Simulation summary

According to GFN1-xTB (tight binding), NbPt3S6Se2 (P2/m) (-3% biaxial strain in the (100) plane, other dimensions held) has a N(E) within ~0.4 eV of E_F of 0.643 states/eV per atom, an E_strain of 11.86 meV per atom and an average in-plane stress (tensile positive) of -4.137 GPa.

According to PBE+D3(BJ), trigonal Zr₄S₅SeTe₂ (P3m1) (at 2 GPa) has a N(E) within ~0.4 eV of E_F of 0.489 states/eV per atom.

At the DFT (PBE) level, half-Heusler MnPdSb (F-43m) (spins alternating (001) planes) shows a N(E) within ~0.4 eV of E_F of 0.462 states/eV per atom, a highest spin moment of any atom of 4.000 μ_B and an energy difference ΔE with respect to the ferromagnetically initialised state of 121.3 meV per Mn atom. Experiment gives MnPdSb (F-43m) an ordered moment of 3.95 μB (for Mn, XMCD sum rules).

At the PW91 level, orthorhombic Ni₅AuZn₆ (Pmmm) (+0.5% uniaxial strain along [100]) shows a N(E) within ~0.4 eV of E_F of 0.343 states/eV per atom.